Calculations on the V_Na⁰ defect (site 1 of 4) in Na4CoO4 in P-1, triclinic (36 atoms per supercell) with DD-r2SCANH (remark: not the ground state) yield a calculated widest DOS gap near the Fermi level EF of 2.110 eV, a calculated E_gap (HOMO-LUMO) of 1.413 eV, a total magnetization of the cell of 21 Bohr magnetons and a maximum spin magnetic moment on a single atom of 3.299 Bohr magnetons. Calculations on Sn2Bi3InSe8 in C2/m, monoclinic with HSE06 yield a calculated widest DOS gap near the Fermi level EF of 0.737 eV and a calculated E_gap (HOMO-LUMO) of 0.737 eV. Calculations on K2SnSeTe in P-1 with HSE06 yield a calculated widest DOS gap near the Fermi level EF of 1.276 eV and a calculated E_gap (HOMO-LUMO) of 1.276 eV. With HISS, we obtain for the P_Sb defect in pyrochlore Ca2Sb2O7 (1-in-8 replacement) a calculated widest DOS gap near the Fermi level EF of 2.321 eV and a calculated E_gap (HOMO-LUMO) of 2.321 eV. Measurements on undoped Ca2Sb2O7 (Imma) find a band gap of 4.02 eV. Calculations on W substituting for Ru in Ba2LaRuO6 in R-3 (1 in 4) with HSE06 (remark: not the ground state) yield a calculated widest DOS gap near the Fermi level EF of 1.866 eV, a calculated E_gap (HOMO-LUMO) of 0.000 eV, a total magnetization of the cell of 8 Bohr magnetons and a maximum spin magnetic moment on a single atom of 2.000 Bohr magnetons. Calculations on the Br_P defect in chalcopyrite CdSnP2 in I-42d, tetragonal (1-in-16 replacement) with HSE06 yield a calculated widest DOS gap near the Fermi level EF of 0.715 eV and a calculated E_gap (HOMO-LUMO) of 0.715 eV. Experiment gives undoped CdSnP2 (I-42d) a band gap of 1.17 eV. Calculations on Cd2SnO4 in C2/m, monoclinic with HSE06 yield a calculated widest DOS gap near the Fermi level EF of 1.969 eV and a calculated E_gap (HOMO-LUMO) of 1.969 eV. With GW (G₀W₀@r2SCAN), we obtain for Rh substituting for Sn in alpha-SnS in Pnma (1 in 16) a calculated widest DOS gap near the Fermi level EF of 0.531 eV and a calculated E_gap (HOMO-LUMO) of 0.531 eV. When undoped SnS (orthorhombic (GeS-type, Pnma)) is measured, the band gap is 1.16 eV (single crystal, 20 K, x-polarised optical absorption). Calculations on MgFeAlO4 in Imma, orthorhombic with TASK yield a calculated widest DOS gap near the Fermi level EF of 2.827 eV and a calculated E_gap (HOMO-LUMO) of 2.827 eV. With M06-2X, we obtain for AgBC4N4 in P-43m a calculated widest DOS gap near the Fermi level EF of 9.282 eV and a calculated E_gap (HOMO-LUMO) of 9.282 eV. With SCAN+rVV10, we obtain for PrTeCl in P4/nmm a calculated widest DOS gap near the Fermi level EF of 0.390 eV and a calculated E_gap (HOMO-LUMO) of 0.000 eV. Calculations on the Cd_Ag defect in AgCo2GaF8 in Cmmm, orthorhombic (1-in-4 replacement) with vdW-DF2 (remark: not the ground state; doubtful) yield a calculated widest DOS gap near the Fermi level EF of 0.384 eV. Calculations on the Sn_i⁰ defect in ordered Sn0.2Si0.8C in Cm, monoclinic (30 atoms per supercell) with LAK yield a calculated widest DOS gap near the Fermi level EF of 0.290 eV and a calculated E_gap (HOMO-LUMO) of 0.000 eV. With HSE06, we obtain for S substituting for N (site 1 of 6) in YSc3In2N6 in P3m1 (1 in 24) (remark: doubtful: the k-mesh, or the interpolation on it, may be too coarse) a calculated widest DOS gap near the Fermi level EF of 1.372 eV. With HSE06, we obtain for CsPbCO3F in P-6m2 a calculated widest DOS gap near the Fermi level EF of 4.724 eV and a calculated E_gap (HOMO-LUMO) of 4.724 eV. As measured, it has a band gap of 4.15 eV. Calculations on the H_i⁰ defect in YLuGe2O7 in C2, monoclinic (33 atoms per supercell) with HSE06 yield a calculated widest DOS gap near the Fermi level EF of 5.234 eV and a calculated E_gap (HOMO-LUMO) of 0.000 eV.